[DFT-r2SCAN] Sr2AsCl (#166), neutral Li interstitial (Li_i), cell size N_atoms = 28: computed largest gap near E_F = 1.668 eV, computed energy gap between occupied and unoccupied states = 0.000 eV
[DFT-HSE06] CBiO3, 2D sheet: computed largest gap near E_F = 3.317 eV, computed energy gap between occupied and unoccupied states = 3.317 eV
[DFT-HSE06] cubic antiperovskite Ca3GeO: computed largest gap near E_F = 0.545 eV, computed energy gap between occupied and unoccupied states = 0.545 eV [expt.: Ca3GeO (Imma): optical gap = 0.8 eV (from a Tauc plot for a direct gap, at room temperature, by diffuse reflectance, on a pressed powder)]
[DFT-HSE06] Zn3S2Te (#156), substitutional I impurity at the Te site (I_Te), substitution level 1/4: computed largest gap near E_F = 1.541 eV, computed energy gap between occupied and unoccupied states = 0.000 eV
[TASK] H6AlO4I (#15), substitutional Ga impurity at the Al site (Ga_Al), substitution level 1/4: computed largest gap near E_F = 6.735 eV, computed energy gap between occupied and unoccupied states = 6.735 eV
[DFT-HSE06] ordered Mg0.25Zn0.75O (#12), substitutional Ni impurity at the Zn site (Ni_Zn) (site 2 of 2), 16.7% Ni-doped: computed largest gap near E_F = 2.474 eV, computed energy gap between occupied and unoccupied states = 2.474 eV, total spin magnetic moment of the cell = 2 Bohr magnetons, largest local spin magnetic moment μ_spin = 1.740 Bohr magnetons [expt.: Mg0.25Zn0.75O (alloy, wurtzite, P63mc): band gap = 3.8 eV (film, 300 K, optical absorption)]
[DFT-HSE06] In2CdSeTe3 (#1), substitutional Al impurity at the In site (Al_In) (site 1 of 2), substitution level 1/10: computed largest gap near E_F = 1.775 eV, computed energy gap between occupied and unoccupied states = 1.775 eV
[DFT-r2SCAN] ordered Mg0.125Cd0.375Hg0.5Te (#6), substitutional Bi impurity at the Hg site (Bi_Hg) (site 1 of 4), substitution level 1/8: computed largest gap near E_F = 0.586 eV, computed energy gap between occupied and unoccupied states = 0.000 eV
[DFT-HSE06] Ag2HgSiSe2Te2 (C2), Cu substituting for Hg, 1 in 4: computed largest gap near E_F = 0.847 eV, computed energy gap between occupied and unoccupied states = 0.000 eV
[DFT-PBEsol] YGe2TaO8 (#119), substitutional S impurity at the O site (S_O) (site 1 of 2), 3.12% S-doped: computed largest gap near E_F = 2.788 eV, computed energy gap between occupied and unoccupied states = 2.788 eV
[DFT-HSE06] cesium gold iodide (Cs3Au2I) (#123): computed largest gap near E_F = 1.960 eV, computed energy gap between occupied and unoccupied states = 1.960 eV
[evGW0@r2SCAN] SiO2 (#72), substitutional Ir impurity at the Si site (Ir_Si) (site 1 of 2), 16.7% Ir-doped: computed largest gap near E_F = 3.551 eV, computed energy gap between occupied and unoccupied states = 3.551 eV [expt.: undoped SiO2 (phase not stated): band gap = 9.0 eV (300 K)]